DFT results

Ge2HfO8Zr (No. 82)
functional: PW91
computed electronic band gap: 3.77 eV

Ag3Al (No. 59), (100) slab, 6.9 Å thin film
functional: LDA
remark: doubtful
DOS near EF (about ±0.2 eV): 0.453 states/eV per atom

hcp Os
functional: PBEsol
cell length a: 2.729 Å
cell length c: 4.311 Å
expt.: a = 2.735, c = 4.318 Å (hcp)

Ga2In2Se3Te (No. 6)
functional: PBE+D3(BJ)
cell length a: 6.871 Å
lattice constant b: 3.957 Å
cell length c: 8.573 Å
volumetric mass density: 5.419 g/cm³
⟨dNN⟩: 2.547 Å
lattice angle β of the conventional cell: 105.3 degrees

NiSi2 (No. 225), (111) slab, 15.6 Å thin film
functional: PBEsol
⟨dNN⟩: 2.316 Å
slab thickness d between the centres of the outermost atoms: 13.78 Å
minimum nearest-neighbour distance: 2.293 Å

Mo2S3Te (No. 156), neutral point defect Li_i, 36 atoms per supercell
functional: r²SCAN
computed E_gap (HOMO-LUMO): 0.000 eV

Bi3Cl3Cs4 (No. 8)
functional: PBEsol
atomic volume: 46.4 Å³/atom

Zn5S4Te (I-4m2)
functional: SevenNet-l3i5 (machine-learned potential)
ΔHf: -0.72 eV/atom

BiSb (R3m), (11-20) surface, 4.4 Å film
functional: WC
remark: doubtful: it includes the strain energy of another functional's geometry
surface formation energy: 0.32 J/m^2

CdO2Zn (No. 31), point defect Cu_Zn, on 1 of 8 sublattice sites
functional: PBEsol
net spin magnetisation per cell: 1.074 μB
maximum spin magnetic moment on a single atom: 0.573 μB

nisbite (NiSb2)
functional: PBEsol
DOS near EF (about ±0.2 eV): 0.411 states/eV per atom

AuCuSn2 (No. 164), (10-10) slab, 7.5 Å thin film
functional: PBE
DOS near EF (about ±0.2 eV): 0.566 states/eV per atom

M'-type O4TaY, neutral point defect Y_Ta, 24 atoms per supercell
functional: HSE06@PBE
computed largest gap near EF: 4.215 eV
computed E_gap (HOMO-LUMO): 1.439 eV
net spin magnetisation per cell: 2 μB
maximum spin magnetic moment on a single atom: 0.313 μB
expt.: O4TaY (P2/c): optical gap = 5.1 eV (at an unstated temperature, from absorption and luminescence, on a powder)

ScCo2 (Fd-3m)
functional: PBE
DOS near EF (about ±0.4 eV): 1.188 states/eV per atom
degree of spin polarisation around EF: -42.70 %
maximum spin magnetic moment on a single atom: 1.076 μB

CuPt-ordered AsGa2P, (11-20) slab, 4.0 Å thin film
functional: PBE
ionization potential: 5.40 eV

wurtzite ZnS (P63mc), (11-20) surface, 7.6 Å film
functional: LDA
remark: doubtful: it includes the strain energy of another functional's geometry
surface formation energy: 0.59 J/m^2

AlAs3Ga3In2P3 (No. 1)
functional: PBE+D3
hole conductivity effective mass (directional harmonic mean): 0.132 m_e

Ag4Cs3KTe8Ti2 (No. 38)
functional: PBEsol
mixing energy relative to Cs2Ag2TiTe4 and K2Ag2TiTe4 in the P42/mcm structure: 1.850 meV/atom

AgAl6Cu (No. 47)
functional: PBE
remark: doubtful
DOS near EF (about ±0.4 eV): 0.304 states/eV per atom

MoSeTe (No. 160), isolated sheet, 2-layer-thick film
functional: PBE+D3(BJ)
remark: doubtful
ionization potential: 5.36 eV

SnTi2 (No. 194), point defect In_Sn, with 16.7% indium
functional: PBEsol
remark: doubtful: the average over energy may be far from the value at the Fermi level itself, and can even change the other way
DOS near EF (about ±0.4 eV): 0.928 states/eV per atom

C5Nb2Ta3 (No. 139), point defect B_C (next to 4 Nb and 2 Ta), with 10% boron
functional: PBEsol
DOS near EF (about ±0.4 eV): 0.331 states/eV per atom

wurtzite SeZn (No. 186), (10-10) slab, 13.8 Å thin film
functional: HSE06@PBE
computed Eg^dir: 2.646 eV
expt.: bulk SeZn (wurtzite, P63mc): band gap = 2.8 eV (300 K, direct)

wurtzite HgTe (P63mc), (11-20) surface, 9.2 Å film
functional: PBEsol
⟨dNN⟩: 2.764 Å
slab thickness d between the centres of the outermost atoms: 7.299 Å
minimum nearest-neighbour distance: 2.748 Å